Computed values

monoclinic ZrSrSbAsO8 (Cm, no. 8) | PBEsol | atomic volume 15.5 Å3/atom
tetragonal InAu3Ni (I4mm, no. 107), at 10 GPa | r2SCAN | atomic volume 15.9 Å3/atom
α-O (C2/m, no. 12), -1% uniaxial strain along [010] | BEEF-vdW | atomic volume 18.4 Å3/atom
tetragonal Cr5Ta3 (P4/mmm, no. 123) | PBEsol | atomic volume 13.6 Å3/atom
tetragonal AgCaTe2 (P4/mmm, no. 123) | TPSS | atomic volume 29.0 Å3/atom
rhombohedral Ge6TiTe8 (R-3, no. 148) | r2SCAN+rVV10 | atomic volume 30.7 Å3/atom
ScHOSe (Cmc21) | rev-vdW-DF2 | atomic volume 17.0 Å3/atom
orthorhombic Ag4TiMg (Cmmm, no. 65), -0.75% uniaxial strain along [100] | MACE-MPA-0 (machine-learned potential) | atomic volume 17.8 Å3/atom
SrAu2GaAl (I-4m2) | OFR2 | atomic volume 21.1 Å3/atom
tetragonal V6ON5 (I4/mmm, no. 139) | PBEsol | atomic volume 9.9 Å3/atom
LuTi3C3 (Cc) | r2SCAN | atomic volume 12.7 Å3/atom
monoclinic Pb3SSe2 (C2/m, no. 12), C2/m order | PBEsol | atomic volume 27.4 Å3/atom
B2 AlNi | PBEsol | atomic volume 11.7 Å3/atom; vs experiment: volume 11.96 Å³/atom (diffraction)
tetragonal VLaO4 | HSE06 | atomic volume 15.1 Å3/atom; vs experiment: VLaO4 (P21/c): volume 13.90 Å³/atom (293 K, diffraction)
tetragonal Pd4La2As3Sb (P-4m2, no. 115) | r2SCAN | atomic volume 20.5 Å3/atom
hexagonal Eu (P6_3/mmc, no. 194) | PBEsol | atomic volume 38.1 Å3/atom; vs experiment: Eu (Im-3m): volume 48.86 Å³/atom (diffraction)
Ni5InCu4Bi2 (Cm) | r2SCAN | atomic volume 13.9 Å3/atom
tetragonal Cu4Au3Rh (I4/mmm, no. 139) | MACE-MPA-0 (machine-learned potential) | atomic volume 14.6 Å3/atom
trigonal RhFeBaO6 (P312, no. 149), at 4.5 GPa | r2SCAN-L (remark: doubtful) | atomic volume 13.5 Å3/atom
orthorhombic Ga2CuBa (Cmcm, no. 63) | SOGGA | atomic volume 21.8 Å3/atom
In6PAs5 (C222), +3% biaxial strain in the (100) plane | r2SCAN | atomic volume 28.7 Å3/atom
CdZnO2 (P3m1) | MACE-MPA-0 (machine-learned potential) | atomic volume 14.6 Å3/atom
rhombohedral GaTi2C (R3m, no. 160), +2% uniaxial strain along [1-100] | SevenNet-0 (machine-learned potential) | atomic volume 13.9 Å3/atom
monoclinic Si2H6Zn (P2_1/c, no. 14) | HSE06+D3 | atomic volume 13.5 Å3/atom